tetragonal Sc$_{5}$IrIn$_{4}$ (P4/mmm) was studied in HSE06, where its net magnetic moment μ equals 0.1 μB/atom.

Experimentally, Mn2FeGa (tetragonal Heusler (D0_22-type), I4/mmm) has a saturation moment per atom of 0.1775 μB (5 K, magnetometry). Within r²SCAN, cubic Mn$_{2}$FeGa (F$\bar{4}$3m) is found to have a net magnetic moment μ of 1.8 μB/atom.

Within HSE06, BaVSn2F8 (P-1) is found to have a net magnetic moment μ of 0.2 μB/atom.

Within r²SCAN, the tetragonal VPd$_{5}$Cu$_{4}$ (110) surface (P4/mmm) (d$_{slab}$ = 8.5 Å) is found to have a net magnetic moment μ of 0.2 μB/atom.

Ti2Cu3Al (Cmmm) was studied in TASK, where its net magnetic moment μ equals 0.3 μB/atom.

Hf5Cr3Zn4N4 (Cm) was studied in PBEsol, where its net magnetic moment μ equals 0.2 μB/atom.

The (10-11) surface of Mn3Ge (P63/mmc) (12.0 Å film) was studied in PBEsol (remark: doubtful), where its net magnetic moment μ equals 0.9 μB/atom.

the cubic Cr$_{2}$Al$_{3}$ (001) surface (P4$_{1}$32) (d$_{slab}$ = 11.3 Å) was studied in PBEsol (remark: doubtful: the cells may be in different spin or electronic states, so their differences needn't come from the stated change), where its net magnetic moment μ equals 0.0 μB/atom.

the tetragonal CoPtCu$_{2}$ (110) surface (P4mm) (d$_{slab}$ = 3.8 Å) was studied in r²SCAN, where its net magnetic moment μ equals 0.6 μB/atom.

Within TM, monoclinic NdSBr (P2$_{1}$/c) is found to have a net magnetic moment μ of 1.0 μB/atom.

Within PBEsol, the monoclinic BaCaFeN$_{2}$ (010) surface (C2/m) (d$_{slab}$ = 9.9 Å) (remark: not the ground state) is found to have a net magnetic moment μ of 0.4 μB/atom.

Within PBEsol, the trigonal FeCoNi$_{2}$ (10$\bar{1}$0) surface (P$\bar{3}$m1) (d$_{slab}$ = 6.4 Å) is found to have a net magnetic moment μ of 1.4 μB/atom.

monoclinic Ca$_{2}$Mn$_{2}$VO$_{8}$ (C2) was studied in r²SCAN, where its net magnetic moment μ equals 0.5 μB/atom.

Within PBEsol, the tetragonal Fe$_{2}$Co$_{5}$Ni$_{2}$Si (110) surface (P4/mmm) (d$_{slab}$ = 6.9 Å) is found to have a net magnetic moment μ of 1.3 μB/atom.

Within LDA, tetragonal TiTaNbMn$_{3}$ (I4/mmm) is found to have a net magnetic moment μ of 0.0 μB/atom.

A sheet of MnTa2S6 (C2/m) (2 layers) was studied in HSEsol, where its net magnetic moment μ equals 0.1 μB/atom.

the tetragonal FePtNi$_{2}$ (100) surface (I4/mmm) (d$_{slab}$ = 3.6 Å) was studied in HSE06 (remark: doubtful: the cells may be in different spin or electronic states, so their differences needn't come from the stated change), where its net magnetic moment μ equals 1.4 μB/atom.

Within PBEsol, orthorhombic CuFeCoSnGe (Pmma) is found to have a net magnetic moment μ of 0.3 μB/atom.

Within BLYP, Nb8Mn5Fe3 (Pm-3m) is found to have a net magnetic moment μ of 0.2 μB/atom.

Within PBEsol, the tetragonal SmMnSi (100) surface (P4/nmm) (d$_{slab}$ = 5.9 Å) is found to have a net magnetic moment μ of 2.6 μB/atom.

the tetragonal Zr$_{5}$Fe$_{4}$Co (110) surface (P4/mmm) (d$_{slab}$ = 4.4 Å) was studied in r2SCAN+rVV10, where its net magnetic moment μ equals 0.5 μB/atom.

Within r²SCAN, orthorhombic V$_{2}$WFe$_{4}$Ga (Pmmm) (remark: doubtful) is found to have a net magnetic moment μ of 0.8 μB/atom.

monoclinic Ca$_{2}$MgCo$_{2}$ (C2/m) was studied in PBEsol, where its net magnetic moment μ equals 0.3 μB/atom.

KNiCl3 (C2/m) was studied in r²SCAN, where its net magnetic moment μ equals 0.4 μB/atom.

Within r2SCAN+rVV10, the (010) surface of Mn2GeO4 (Pbam) (4.6 Å film) (remark: not the ground state) is found to have a net magnetic moment μ of 1.4 μB/atom.

the tetragonal Na$_{3}$CrO$_{4}$ (100) surface (I$\bar{4}$2m) (d$_{slab}$ = 10.0 Å) was studied in r2SCAN+rVV10, where its net magnetic moment μ equals 0.1 μB/atom.

Within PBEsol+SOC, the tetragonal CaCo$_{2}$Sn$_{2}$ (101) surface (I4/mmm) (d$_{slab}$ = 3.9 Å) is found to have a net magnetic moment μ of 0.4 μB/atom.

BaNbRhO6 (P312) was studied in HSE06, where its net magnetic moment μ equals 0.2 μB/atom.

Within PBEsol, orthorhombic MnRh$_{6}$CdIn$_{4}$ (Cmmm) is found to have a net magnetic moment μ of 0.4 μB/atom.

orthorhombic Ca$_{4}$FePtO$_{8}$ (Cmmm) was studied in PBEsol, where its net magnetic moment μ equals 0.3 μB/atom.

Within HSE06, the tetragonal CoPtNi$_{2}$Al$_{2}$ (110) surface (P4mm) (d$_{slab}$ = 4.0 Å) (remark: doubtful: the cells may be in different spin or electronic states, so their differences needn't come from the stated change) is found to have a net magnetic moment μ of 0.5 μB/atom.

Within PBEsol+SOC, TiMnRh2 (P4/mmm) is found to have a net magnetic moment μ of 1.2 μB/atom.